compound & space group & experiment & theory & remark & result \\
\hline
CsCl-type GaRu & - & - & r²SCAN & - & ρ 10.52 g/cm^3; E_compound − E_competing phases 5 meV/atom; energy of cohesion 4.89 eV/atom; total DOS at the Fermi energy 0.88 per eV per atom \\
TiV2C3 & C2/m & - & r²SCAN & - & modulus of rigidity 220 GPa; elastic modulus 531 GPa \\
Cu2CaP2 (114) & I4/mmm & - & r²SCAN & - & electron work function 3.7 eV \\
tetragonal indium monotelluride (110) & - & - & r²SCAN & may be polar & surface energy per unit area 0.4 J/m2 \\
AgAsTeO6 & P-31c & - & r²SCAN & - & E_form -1.0 eV/atom \\
Cd2HgTe3 & Cc & - & GW (G₀W₀@r2SCAN) & - & computed energy gap 1.1 eV \\
Ag2Ga2Se3S & C2 & - & HSE06 & - & V/N 24 Å3/atom \\
K2MgH4 & I4/mmm & - & the RPA on a reaction (on r2SCAN's orbitals) & - & RPA H2 release energy 1.25 eV per molecule \\
RuLiRb2H6 & P-3m1 & - & r²SCAN & - & modulus of rigidity 10 GPa; elastic modulus 25 GPa \\
V4O5 & I4/m & - & r2SCAN+U & - & compression modulus 185 GPa \\
Nb6Mn3O11 & P-3m1 & - & HSE06 & - & computed energy gap 1.3 eV \\
In2SnTe & I-42d & - & QSGW & - & computed energy gap 0.3 eV \\
Ca4As2S (112) & I-42d & - & r²SCAN & may be polar & surface energy per unit area 0.8 J/m2 \\
Cd3CaO4 & Cmmm & - & r²SCAN & - & V/N 13 Å3/atom \\
BeFe2Ti3 & P4/mmm & - & r²SCAN & - & V/N 13 Å3/atom \\
Zn2V4O9 & C2/c & - & r2SCAN+U & - & computed energy gap 1.2 eV \\
B2 RuAl & Pm-3m & shear modulus 106 GPa (polycrystal, experimental column of Table 8), Young's modulus 267 GPa & r²SCAN & - & modulus of rigidity 116.2 GPa; elastic modulus 297 GPa \\
GaNa2H5 & I41/amd & - & r²SCAN & - & net magnetic moment μ 0.0 μ_B/atom \\
Re2Pr3N6 & I4/mmm & - & r²SCAN & - & E_form -1.0 eV/atom \\
stibnite (antimony sulfide) & - & - & r2SCAN+rVV10 & - & lowest zone-center optical phonon frequency 24 1/cm; highest zone-centre vibrational frequency including the LO shift 345 1/cm \\
AlCo4Fe (01-12) & P3m1 & - & r²SCAN & - & surface energy per unit area 2.3 J/m2 \\
Ca5B3O9F & Cm & - & r²SCAN & - & ρ 2.91 g/cm^3; E_compound − E_competing phases 4 meV/atom; energy of cohesion 6.31 eV/atom \\
Ga2TeSe2 & I41md & - & r2SCAN+rVV10 & - & E_form -0.6 eV/atom \\
Pt2NiCo & P4/mmm & - & r²SCAN & - & net magnetic moment μ 0.9 μ_B/atom \\